DFT results

Formula & Symmetry & Theory & Longitudinal speed of sound [km/s] & Transverse speed of sound [km/s] & Debye temperature [K] & experiment \\
\hline
rock-salt RbCl & No. 225 & rev-vdW-DF2 & 3.18 & 1.74 & 166 & longitudinal speed of sound = 3.07 km/s (298 K), transverse speed of sound = 1.66 km/s (at 298 K), Debye temperature = 168.8 K (NaCl structure, from elastic constants, near 0 K) \\
alpha-Al2O3 & - & BEEF-vdW & 10.5 & 6.16 & 982 & longitudinal speed of sound = 10.85 km/s (α-corundum structure, polycrystal, bulk density 3.974 g/cm3), transverse speed of sound = 6.37 km/s (corundum, isotropic polycrystalline average), Debye temperature = 1034 K (corundum) \\
fcc Cs & - & optB88-vdW & 1.26 & 0.608 & 41.1 & Cs (Im-3m): Debye temperature = 39.5 K (calorimetric, low-temperature limit); Cs (bcc, Im-3m): longitudinal speed of sound = 1090 m/s, or 1.09 km/s (293 K), transverse speed of sound = 590 m/s, or 0.59 km/s \\
Laves phase CsBi2 & Fd-3m & LAK & 2.28 & 1.14 & 109 & Debye temperature = 123 K (single crystal, calorimetric, low-temperature specific heat) \\
α-CaF2 & - & revTPSS & 6.56 & 3.62 & 500 & longitudinal speed of sound = 6.696 km/s (273.1 K, Hill average of single-crystal constants), transverse speed of sound = 3.64 km/s (isotropic average), Debye temperature = 474 K (fluorite, calorimetric) \\
C15 HfZn2 & No. 227 & MS2 & 4.48 & 2.49 & 330 & Debye temperature = 289 K (calorimetric, low-temperature thermal measurement) \\
hexagonal close-packed Y & - & DFT (r2SCAN) & 4.26 & 2.55 & 260 & longitudinal speed of sound = 4280 m/s, or 4.28 km/s (α), transverse speed of sound = 2420 m/s (α), Debye temperature = 268 K (calorimetric, low-temperature specific heat) \\
chalcopyrite CuInS2 & I-42d & DFT (r2SCAN) & 4.77 & 2.41 & 287 & Debye temperature = 273 K (calorimetric, low-temperature heat capacity) \\
YAG (Y3Al5O12) & No. 230 & DFT-PBEsol & 8.39 & 4.82 & 721 & longitudinal speed of sound = 8.6 km/s (Voigt-Reuss-Hill average of measured elastic constants), transverse speed of sound = 4.95 km/s (Voigt-Reuss-Hill average of measured elastic constants), Debye temperature = 747 K (garnet, from elastic constants) \\
hexagonal Ti2AlN & No. 194 & RPBE & 8.45 & 5.21 & 718 & longitudinal speed of sound = 8.7 km/s (polycrystal, ultrasonic pulse echo), transverse speed of sound = 5328 m/s (211 MAX phase), Debye temperature = 600 K (211 MAX phase, diffraction) \\
γ′-Ni3Al & No. 221 & r2SCAN+D4 & 6.69 & 3.67 & 539 & Debye temperature = 391 K (calorimetric, specific heat) \\
chalcopyrite ZnSnAs2 & I-42d & DFT-PBEsol & 4.34 & 2.42 & 272 & transverse speed of sound = 2.49 km/s, Debye temperature = 271 K (chalcopyrite) \\
zhangpeishanite (BaClF) & - & vdW-DF-cx & 4.02 & 2.13 & 250 & - \\
cubic Fe3Si & No. 225 & DFT (r2SCAN) & 5.73 & 2.60 & 341 & Debye temperature = 501 K (from elastic constants at 0 K) \\
galena (PbS) & - & RPBE & 3.47 & 2.00 & 213 & longitudinal speed of sound = 3.77 km/s (galena), transverse speed of sound = 1900 m/s (300 K, ultrasonic pulse-echo), Debye temperature = 228 K \\
rock-salt NaI & - & vdW-DF-cx & 2.81 & 1.61 & 162 & longitudinal speed of sound = 2.72 km/s (298 K), transverse speed of sound = 1.518 km/s (NaCl structure, polycrystal, derived from elastic constants and density, VRH average), Debye temperature = 164 K (rocksalt, calorimetric, low-temperature limit) \\
tetragonal PtHg2 & No. 123 & vdW-DF3-opt2 & 3.01 & 1.37 & 159 & Debye temperature = 167 K (tetragonal, from two-phase Hg63Pt37 sample, Mössbauer recoil-free fraction) \\
Na2Ti2As2O & I4/mmm & DFT (r2SCAN) & 5.47 & 3.17 & 390 & - \\
AlB2-type TaB2 & No. 191 & optB88-vdW & 6.71 & 3.90 & 612 & Debye temperature = 545 K \\
α-Bi2O3 & - & rVV10 & 3.44 & 1.85 & 236 & Debye temperature = 316 K (α) \\
cubic BaSnO3 & No. 221 & BEEF-vdW & 6.02 & 3.61 & 485 & longitudinal speed of sound = 6373 m/s (cubic, ceramic, about 95% dense, ultrasonic pulse-echo), transverse speed of sound = 3.81 km/s (at 95% of the theoretical density, at room temperature, by ultrasonic pulse-echo, on a sintered polycrystal), Debye temperature = 497 K (cubic, single crystal, calorimetric, undoped, flux-grown, specific heat) \\
rock-salt LiH & - & DFT-PBE & 10.7 & 7.21 & 1165 & longitudinal speed of sound = 10.05 km/s (polycrystal, 298 K, 7Li isotope, ultrasound), transverse speed of sound = 6.83 km/s (polycrystal, 298 K, 7Li isotope, Voigt average of single-crystal constants, ultrasound), Debye temperature = 936 K (0 to 298 K, calorimetric, average over temperature range) \\
Tl-2212 (Tl2Ba2CaCu2O8) & - & optB88-vdW & 4.61 & 2.55 & 342 & Debye temperature = 254 K (Tl-2212, polycrystal, calorimetric, low-temperature limit, low-temperature specific heat) \\
orthorhombic LaNiC2 & No. 38 & vdW-DF3-opt2 & 6.10 & 3.46 & 476 & Debye temperature = 445 K (orthorhombic Amm2, calorimetric, low-temperature specific heat) \\